[r²SCAN+rVV10] triclinic C6H20N4Si (space group P-1): V/N = 8.3 Å³/atom; vs experimental value: volume 8.82 Å³/atom (153 K, diffraction)